zinc-blende BP in F-43m, uniaxial strain ∥ [111]: +2.4%; PET-OMat-S (machine-learned potential); volume 12.0 Å^3/atom [experiment: unstrained BP (F-43m): volume 11.68 Å³/atom (diffraction)]
purple plague (AuAl2); LDA (VWN); density of electronic states g(E) within roughly 0.2 eV on either side of the Fermi level 0.304 states/eV per atom; average Fermi velocity 10.86 10⁵ m/s
rock-salt ZrC in Fm-3m; DFT-r2SCAN (remark: without LO-TO splitting); highest optical phonon frequency at Γ 405 cm⁻¹ [experiment: zone-centre TO phonon 13 THz (zone-centre optical mode, TO and LO not distinguished)]
zinc-blende InP in F-43m, -0.5% biaxial strain in the (001) plane; Vashishta (force field); volume 25.2 Å^3/atom [experiment: unstrained InP (F-43m): volume 25.27 Å³/atom (diffraction)]
wurtzite ZnS in P63mc, +3% biaxial strain in the (0001) plane, other dimensions held; Stillinger-Weber (force field); elastic strain energy 17.09 meV/atom; ⟨σ_∥⟩ (tension positive) 4.563 GPa
wurtzite InN in P63mc, uniaxial ε_[0001] = +1%, ε_⊥ = 0; DFT-PBEsol; calculated E_gap 0.00 eV [experiment: unstrained InN (P63mc): band gap 0.7 eV (300 K, direct)]
AlB2-type ZrB2 in P6/mmm, at a pressure of 5 GPa; RPBE; ρ × λ parallel to the c axis 23.70 10⁻¹⁶ Ω m²
fluorite CdF2 in Fm-3m, -2% uniaxial strain along [001]; DFT-PBEsol; theoretical density 6.485 g cm⁻³; mean nearest-neighbor separation 2.322 Å; shortest F–neighbor distance in the first coordination shell 2.322 Å; maximum distance from F to its first-shell neighbors 2.322 Å; average lateral strain 0.573 % [experiment: unstrained CdF2 (Fm-3m): density 6.34 g/cm³ (single crystal)]